Computed values

Compound  Symmetry  Case  Method  Remark  Result  measured
YLaSbSe  P2/m, #10  -  PET-OMat-S (machine-learned potential)  -  VRH shear modulus G 31.32 GPa; E_VRH 80.43 GPa; maximum zone-centre vibrational frequency of the computational cell 176.3 cm⁻¹; ΔH_mix relative to La2SbSe (R-3m) and Y2SbSe (R-3m) 29.36 meV/atom; Poisson's ratio (Hill) 0.284; longitudinal wave speed c_L in a polycrystal 4.146 km/s  -
Cu2GeTe3  Imm2, #44  -  hybrid DFT (HSE06)  -  E_f -0.19 eV atom⁻¹  Cu2GeTe3 (phase not stated): formation enthalpy = -92 kJ/mol (298 K, EMF)
GeSi2  P-3m1, #164  -  MS1  -  V/N 20.9 Å³/atom  -
VS2  Pa-3, #205  constrained to the MnS2 lattice  PBEsol+DMFT  -  largest long-lived d-shell local moment in the paramagnetic state 2.782 Bohr magnetons; maximum instantaneous local moment of a d shell 3.010 Bohr magnetons  -
AlV2  Cmcm, #63  -  DFT-PBEsol  -  V/N 13.6 Å³/atom  -
NbHf  Fd-3m, #227  -  DFT-PBEsol  without LO-TO splitting  ω_max(Γ) 166 cm⁻¹  -
PtNi5  P-6m2  +1.5% biaxial strain in the (0001) plane, other dimensions held  PBEsol+SOC  -  computed band gap 0.00 eV  -
AlZnCuY  R3m, #160  -  DFT (LDA)  -  electronic density of states near the Fermi level (within about 0.2 eV) 0.561 states/eV per atom; mean Fermi velocity ⟨v_F⟩ 4.829 10⁵ m/s  -
Zn4Hg2S3Se3  P3m1, #156  +2% strain along [0001], no Poisson relaxation  Stillinger-Weber (force field)  -  strain energy 3.262 meV/atom; uniaxial stress (tension positive) 2.232 GPa  -
TaPd6Al  P4/mmm  -  EAM (force field)  -  single-crystal elastic constant C44 57.35 GPa; Poisson's ratio (Hill) 0.432; longitudinal wave speed c_L in a polycrystal 3.962 km/s; S-wave velocity of the polycrystalline material 1.371 km/s; Debye temperature Θ_D from the average sound velocity 186.4 K  -
Al4ZnCdO8  F-43m, #216  -  DFT-PBEsol  doubtful  mean phonon thermal conductivity κ_ph at a temperature of 300 K 11.12 W/(m K); isotropic average of the lattice thermal conductivity tensor at room temperature in the absence of isotopic disorder 11.34 W/(m K)  -
GaTi2P  R-3m, #166  -  DFT (r2SCAN)  -  electronic density of states near the Fermi level (within about 0.2 eV) 0.572 states/eV per atom; mean Fermi velocity ⟨v_F⟩ 2.409 10⁵ m/s; intraband plasma frequency ω_p (isotropic average) 2.430 eV; Drude plasma frequency for light polarized in the basal plane 2.377 eV; ħω_p,c 2.533 eV; bulk resistivity × MFP, directional mean 22.03 10⁻¹⁶ Ω m²  -
Na3Ba2CaP2As  Amm2  -  DFT-PBEsol  -  computed lowest direct bandgap 1.096 eV  -
In3Ti4  P6/mmm, #191  -  hybrid DFT (HSE06)  -  E_f -0.03 eV atom⁻¹  -
SnAu  P-6m2, #187  constrained to the AuAl lattice  WC  doubtful  mean Fermi velocity ⟨v_F⟩ 10.42 10⁵ m/s  -
Fe6SiGe2  P-62m  -  DFT-PBEsol  -  computed band gap 0.00 eV  -
Zn3CdS2Se2  Amm2, #38  constrained to the MgZn3S2Se2 lattice  hybrid DFT (HSE06)  -  computed lowest direct bandgap 2.336 eV  -
GeO2  Pna2_1, #33  -  hybrid DFT (HSE06)  -  V/N 16.2 Å³/atom  GeO2 (P42/mnm): volume = 9.21 Å³/atom (diffraction)
Al2MgTe4  R-3m, #166  -  rev-vdW-DF2  -  incompressibility 28 GPa  -
Al3Ir2Rh  P4/mmm, #123  -  r2SCAN-L  -  V/N 13.5 Å³/atom  -
Co4Ca2B4ON  Cmmm, #65  -  DFT (r2SCAN)  -  E_f -0.79 eV atom⁻¹  -
AlCuSiO4  Imma, #74  -  MACE-MPA-0 (machine-learned potential)  -  E_f -2.15 eV atom⁻¹  -
BaCrNiAs2  I-4m2  -  vdW-DF-cx  -  electronic density of states near the Fermi level (within about 0.2 eV) 0.526 states/eV per atom; near-E_F spin polarization 78.21 %; largest single-site spin moment (m_max) 2.375 Bohr magnetons  -
Ni5SnSb  P4/mmm  -  PET-OMat-S (machine-learned potential)  -  incompressibility 145 GPa  -